| compound | space group | case | functional | remark | result | measured |
|---|---|---|---|---|---|---|
| Mg-doped polar orthorhombic (Pca2_1) ZrO$_{2}$ with Mg on 3.12% of cation sites, compensating vacancies on 1.56% and uncompensated vacancies on 1.56% of the O sites | - | fully relaxed Zr$_{31}$MgO$_{62}$ supercell, one special quasi-random structure | r²SCAN+rVV10 | not checked against measurements | lattice constant a 5.256 Å; lattice constant b 5.056 Å; lattice constant c 5.087 Å | - |
| rock salt-type GaN:Cr (8.33% of cations) | - | fully relaxed Ga$_{44}$Cr$_{4}$N$_{48}$ supercell, one special quasi-random structure | r²SCAN | not checked against measurements; an electronic state is unsure | lattice constant a 4.216 Å | - |
| perovskite phase of PbTiO$_{3}$ | - | (111) film at +2% biaxial strain, space group Cm, pseudocubic axes a ≤ b ≤ c | PBEsol | not checked against measurements | lattice constant a 3.981 Å; lattice constant b 3.981 Å; lattice constant c 4.066 Å; volume per formula unit 64.34 Å³; mean bond angle at the anions that join octahedra 166.5 degrees; largest deviation of a cell angle from 90° 2.6 degrees | - |
| GaS | P6$_{3}$/mmc | β-GaS structure | r²SCAN+rVV10 | - | lattice constant a 3.581 Å; lattice constant c 15.567 Å | - |
| Hf$_{0.5}$Zr$_{0.5}$O$_{2}$ (polar orthorhombic, No. 29) doped with Sc on 6.25% of cation sites and Cl on 3.12% of anion sites | - | fully relaxed Hf$_{15}$Zr$_{15}$Sc$_{2}$O$_{62}$Cl$_{2}$ supercell, one special quasi-random structure | LDA | not checked against measurements | lattice constant a 5.222 Å; lattice constant b 5.020 Å; lattice constant c 5.034 Å | - |
| Al,Gd-codoped polar orthorhombic (Pca2_1) HfO$_{2}$ with Al on 6.25% and Gd on 6.25% of the cation sites and compensating vacancies on 3.12% of the O sites | - | fully relaxed Hf$_{28}$Al$_{2}$Gd$_{2}$O$_{62}$ supercell, one special quasi-random structure | r²SCAN | not checked against measurements; the polar phase is strongly distorted | lattice constant a 5.222 Å; lattice constant b 5.067 Å; lattice constant c 5.070 Å | - |
| zinc blende AlN with C on 2.08% of the anion sites and O on 2.08% of the anion sites | - | stress-free, Al48CN46O cell | PBEsol | not checked against measurements | lattice constant a 4.381 Å | - |
| (Zn, Zr) co-doped layered hexagonal GaN with 8.33% Zn and 8.33% Zr on the cation sites, layers held flat | - | Ga$_{40}$Zn$_{4}$Zr$_{4}$N$_{48}$ SQS supercell, one configuration, coherent with wurtzite (0001) at -2% biaxial strain | r²SCAN+rVV10 | not checked against measurements | lattice constant a 3.159 Å; lattice constant c 5.248 Å | - |
| Cu$_{6}$Sn$_{5}$ | C2/c | η′-phase structure, axes b < c < a, β = 98° | RPBE | - | lattice constant a 11.268 Å; lattice constant b 7.470 Å; lattice constant c 10.050 Å; cell angle β 98.56 degrees | a = 11.022, b = 7.282, c = 9.827 Å (on the paper's own axes) |
| layered hexagonal (held flat) AlN with Mg on 25% of the cation sites and Hf on 25% of the cation sites, with the dopants confined to every second basal plane | - | fully relaxed Al$_{24}$Mg$_{12}$Hf$_{12}$N$_{48}$ supercell | r²SCAN | not checked against measurements | lattice constant a 3.494 Å; lattice constant c 4.359 Å | - |
| zb-AlN:Ga,Y with Ga on 12.5% and Y on 12.5% of cation sites | - | fully relaxed Al$_{36}$Ga$_{6}$Y$_{6}$N$_{48}$ supercell, one special quasi-random structure | PBEsol | not checked against measurements | lattice constant a 4.495 Å | - |
| layered hexagonal (held flat) AlN with Ca on 4.17% of the cation sites and Sn on 4.17% of the cation sites | - | stress-free, one quasi-random Al44Ca2Sn2N48 cell | r²SCAN+rVV10 | not checked against measurements | lattice constant a 3.333 Å; lattice constant c 4.214 Å | - |
| layered hexagonal (held flat) GaN with Mg on 25% of the cation sites and Mo on 8.33% of the cation sites | - | stress-free, one quasi-random Ga32Mg12Mo4N48 cell | r²SCAN | not checked against measurements; an electronic state is unsure | lattice constant a 3.402 Å; lattice constant c 4.588 Å | - |
| cubic zinc-blende ZnO with Sn substituted on 4.17% of the cation sites and 4.17% of the cation sites left vacant for charge compensation | - | fully relaxed Zn$_{44}$Sn$_{2}$O$_{48}$ supercell, one special quasi-random structure | PBEsol | not checked against measurements | lattice constant a 4.563 Å | - |
| zb-AlN:Mg,V with Mg on 8.33% and V on 4.17% of cation sites | - | fully relaxed Al$_{42}$Mg$_{4}$V$_{2}$N$_{48}$ supercell, one special quasi-random structure | r²SCAN+rVV10 | not checked against measurements | lattice constant a 4.397 Å | - |
| polar orthorhombic (Pca21) ZrO2 with Sr on 6.25% of the cation sites and W on 6.25% of the cation sites | - | stress-free, one quasi-random Zr28Sr2W2O64 cell | HSE06 | not checked against measurements | lattice constant a 5.319 Å; lattice constant b 5.090 Å; lattice constant c 5.119 Å | - |
| rocksalt-structured GaN with 4.17% of its cation sites taken by Mg and 4.17% by Sn | - | fully relaxed Ga$_{44}$Mg$_{2}$Sn$_{2}$N$_{48}$ supercell, one special quasi-random structure | PBEsol | not checked against measurements | lattice constant a 4.243 Å | - |
| planar-constrained hexagonal h-ZnO with 8.33% of the cations replaced by Be | - | Zn$_{44}$Be$_{4}$O$_{48}$ SQS supercell, one configuration, coherent with wurtzite (0001) at +3% biaxial strain | r²SCAN+rVV10 | not checked against measurements | lattice constant a 3.274 Å; lattice constant c 4.656 Å | - |
| rutile TiO$_{2}$ supercell (12 formula units) with 2 Mg and 4 Sb substituting for Ti atoms | - | lowest arrangement found, stress-free, space group Pmmn, the ideal rutile cell's axes a ≤ b | PBEsol | not checked against measurements | lattice constant a 4.641 Å; lattice constant b 4.641 Å; lattice constant c 3.047 Å; volume per formula unit 32.81 Å³; largest deviation of a cell angle from 90° 0.5 degrees | - |
| Hf$_{0.5}$Zr$_{0.5}$O$_{2}$ (polar orthorhombic, No. 29) doped with Ba and Ta on 3.12% and 6.25% of the cation sites respectively | - | fully relaxed Zr$_{15}$Hf$_{14}$Ta$_{2}$BaO$_{64}$ supercell, one special quasi-random structure | HSE06 | not checked against measurements | lattice constant a 5.278 Å; lattice constant b 5.063 Å; lattice constant c 5.093 Å | - |
| (Sr, Si) co-doped layered hexagonal AlN with 12.5% Sr and 12.5% Si on the cation sites, layers held flat | - | fully relaxed Al$_{36}$Sr$_{6}$Si$_{6}$N$_{48}$ supercell, one special quasi-random structure | LDA | not checked against measurements | lattice constant a 3.376 Å; lattice constant c 4.254 Å | - |
| planar-constrained hexagonal h-ZnS with 25% of the cations replaced by Cd | - | fully relaxed Zn$_{36}$Cd$_{12}$S$_{48}$ supercell, one special quasi-random structure | LDA | not checked against measurements | lattice constant a 4.004 Å; lattice constant c 5.630 Å | - |
| zb-AlN:Sr,Zr with Sr on 8.33% and Zr on 8.33% of cation sites | - | fully relaxed Al$_{40}$Sr$_{4}$Zr$_{4}$N$_{48}$ supercell, one special quasi-random structure | LDA | not checked against measurements | lattice constant a 4.475 Å | - |
| layered hexagonal (held flat) GaN with In on 8.33% of the cation sites | - | clamped to the wurtzite phase's (0001) plane at -1% biaxial strain, one quasi-random Ga44In4N48 cell | r²SCAN+rVV10 | not checked against measurements | lattice constant a 3.175 Å; lattice constant c 5.265 Å | - |
| Mg-substituted rocksalt SrO (4 Mg_Sr per 16-f.u. cell) | - | single SQS, zero stress, space group P1, pseudocubic axes with a ≤ b ≤ c | PBEsol | not checked against measurements | lattice constant a 4.936 Å; lattice constant b 4.957 Å; lattice constant c 5.020 Å; volume per formula unit 30.71 Å³; largest deviation of a cell angle from 90° 0.5 degrees | - |
| O$_{2}$Si | P4$_{1}$2$_{1}$2 | α-cristobalite structure | r²SCAN | - | lattice constant a 4.970 Å; lattice constant c 6.899 Å | - |
| (Be, Si) co-doped layered hexagonal GaN with 25% Be and 25% Si on the cation sites, layers held flat | - | fully relaxed Ga$_{24}$Be$_{12}$Si$_{12}$N$_{48}$ supercell, one special quasi-random structure | r²SCAN | not checked against measurements | lattice constant a 3.107 Å; lattice constant c 4.798 Å | - |
| zinc blende GaN with Be on 8.33% of the cation sites and Ti on 8.33% of the cation sites | - | stress-free, one quasi-random Ga40Be4Ti4N48 cell | r²SCAN | not checked against measurements | lattice constant a 4.467 Å | - |
| polar Pca2₁ phase of HfO$_{2}$ with 6.25 cat.% La and compensating vacancies on 1.56% of O sites | - | (001) film, equibiaxial strain 0%, one SQS realization, cell contents Hf$_{30}$La$_{2}$O$_{63}$ | r²SCAN+rVV10 | not checked against measurements | lattice constant a 5.263 Å; lattice constant b 5.043 Å; lattice constant c 5.091 Å | - |
| polar Pca2₁ phase of Hf$_{0.75}$Zr$_{0.25}$O$_{2}$ with 12.5 cat.% Y and compensating vacancies on 3.12% of O sites | - | fully relaxed Hf$_{21}$Zr$_{7}$Y$_{4}$O$_{62}$ supercell, one special quasi-random structure | LDA | - | lattice constant a 5.193 Å; lattice constant b 5.025 Å; lattice constant c 5.069 Å | - |
| TiO$_{2}$ (anatase, 16 f.u.) with Ti partially replaced by 1 Y and 1 Sb | - | energetically preferred among sampled configurations, mechanically free, C2 structure, axes a ≤ b of the anatase parent cell | PBEsol | not checked against measurements | lattice constant a 3.805 Å; lattice constant b 3.805 Å; lattice constant c 9.750 Å; volume per formula unit 35.29 Å³; largest deviation of a cell angle from 90° 0.1 degrees | - |
| perovskite SrHfO3 with 1 Na for Sr and 1 F for O in 8 formula units | - | lowest arrangement found, stress-free, space group Pm, pseudocubic axes a ≤ b ≤ c | r²SCAN+rVV10 | not checked against measurements | lattice constant a 4.063 Å; lattice constant b 4.073 Å; lattice constant c 4.074 Å; volume per formula unit 67.41 Å³; mean bond angle at the anions that join octahedra 157.1 degrees; largest deviation of a cell angle from 90° 0.3 degrees | - |